Calculated properties

Within DFT (PBE), the neutral H_{i} defect in TiW2B6 in R-3m (36-atom cell, from the pure elements) is found to have a ΔEf of 2.35 eV.
Within rev-vdW-DF2, ZrPtS2Se2 in Pm is found to have a ΔHf of -0.91 eV/atom.
MoVS4 in P-6m2 was studied in DFT-LDA, where its density of states N(E) averaged over approximately EF ± 0.4 eV equals 0.365 states/eV per atom, its electron spin polarization in an energy window around EF equals -9.96 % and its maximum local spin moment equals 0.512 μ_B.
SnPtSe4 in C2/m was studied in rev-vdW-DF2, where its lattice constant a equals 13.00 Å, its lattice parameter b equals 3.825 Å, its c lattice constant equals 6.600 Å, its volumetric mass density equals 7.310 g/cm^3, its average nearest-neighbor distance equals 2.574 Å and its lattice angle β of the conventional cell equals 119.3 °.
Experimentally, MgGeO3 (C2/c) has a volume of 10.88 Å³/atom (293 K, diffraction). Within rigid-ion Morse (force field), MgGeO3 in R32 is found to have a mean atomic volume of 9.8 A^3/atom.
double perovskite Sr2LiReO6 in Fm-3m was studied in DFT-LDA, where its mean atomic volume equals 11.5 A^3/atom.
FeCo2Ni in I-4m2 was studied in WC, where its calculated band-gap energy equals 0.00 eV.
Within DFT (PBEsol), a neutral W vacancy in WN in P63mc (36-atom cell) is found to have an average outward displacement of the defect's nearest neighbors of 0.045 Å and a maximum displacement of a host atom from its unrelaxed position of 0.222 Å.
Within DFT (PBE), CsKTaCl6 in I-4m2 is found to have an energy of mixing ΔE_mix (reference states: Cs2TaCl6 and K2TaCl6, both in space group Fm-3m) of 5.681 meV per atom.
Within DFT (PBE), CeNi2GaAs in Fmm2 is found to have a mean atomic volume of 17.1 A^3/atom.
Within DFT (PBE), the neutral H_{i} defect in ordered Si0.5Sn0.5 in P1 (32-atom cell) is found to have a density of states N(E) averaged over approximately EF ± 0.4 eV of 0.127 states/eV per atom.
The (100) surface plane of MnFe6 in C2/m (4.4 Å film) was studied in DFT (PBE), where its density of states N(E) averaged over approximately EF ± 0.2 eV equals 1.302 states/eV per atom, its electron spin polarization in an energy window around EF equals -20.70 % and its maximum local spin moment equals 2.690 μ_B.
A sheet of ZnIn2S4 (under +1.2% of biaxial strain in its plane) was studied in r2SCAN+rVV10 (remark: doubtful), where its electron work function equals 4.34 eV.
Within DFT (PBE), Cs2InBiBr6 in Fm-3m is found to have a volumetric mass density of 4.141 g/cm^3, an average nearest-neighbor distance of 3.179 Å, a lattice constant a of 11.97 Å and a mean Br–neighbor distance (2 nearest neighbors) of 2.992 Å.
The (100) surface of Pd2PtCo3O6 in C2/m (14.7 Å film) was studied in r2SCAN meta-GGA (remark: doubtful: it includes the strain energy of another functional's geometry), where its γ_surf equals 1.98 J/m2.
In experiments on GaTe0.5Se0.5 (alloy, monoclinic, C2/m), the band gap is 1.8 eV (nanostructure, photoluminescence). Within HSE06@PBE, a 2D form of ordered GaTe0.5Se0.5 in P3m1 (1 layer) is found to have a calculated smallest direct gap of 1.919 eV.
Within DFT (PBE), the (010) surface of Ti2IrCo2Al in Amm2 (3.8 Å film) is found to have a density of states N(E) averaged over approximately EF ± 0.2 eV of 0.707 states/eV per atom.
Measurements on LiMnAs (P4/nmm) find an ordered moment of 3.72 μB (for Mn, at 1.6 K, by neutron diffraction, on a powder). LiMnAs in P4/nmm was studied in r2SCAN meta-GGA, where its density of states N(E) averaged over approximately EF ± 0.4 eV equals 0.031 states/eV per atom and its maximum local spin moment equals 3.909 μ_B.
Within DFT (PBE), ScNbO4 in Cmc21 (remark: doubtful) is found to have a CBM effective mass of 1.54 m_e.
When GeS (orthorhombic (GeS-type, Pnma)) is measured, the ionisation energy is 5.7 eV (photoemission). A 2D form of orthorhombic GeS (2 layers) was studied in PBE0@PBE, where its E_vac − E_VBM equals 5.64 eV.
In4GaAlN6 in Cm was studied in MACE-MPA-0 (machine-learned potential), where its mean atomic volume equals 14.2 A^3/atom.
The neutral Zr_{Hf} defect in ordered Hf0.5Zr0.5O2 in P21 (24-atom cell) was studied in DFT (PBEsol), where its average outward displacement of the defect's nearest neighbors equals 0.015 Å and its maximum displacement of a host atom from its unrelaxed position equals 0.019 Å.
The (11-20) surface plane of CaCdGeP2 in P63mc (7.9 Å film) was studied in DFT (PBE) (remark: doubtful: it includes the strain energy of another functional's geometry), where its γ_surf equals 0.66 J/m2.
Within DFT (PBEsol), the Bi_{As} defect (site 3 of 5) in ordered In0.4Ga0.6As in R3m (20% Bi) is found to have a lattice constant a of 4.174 Å, a c lattice constant of 52.84 Å, a mean distance between the dopant and its 4 nearest neighbours of 2.823 Å and a volumetric strain based on volume per atom of 6.758 %.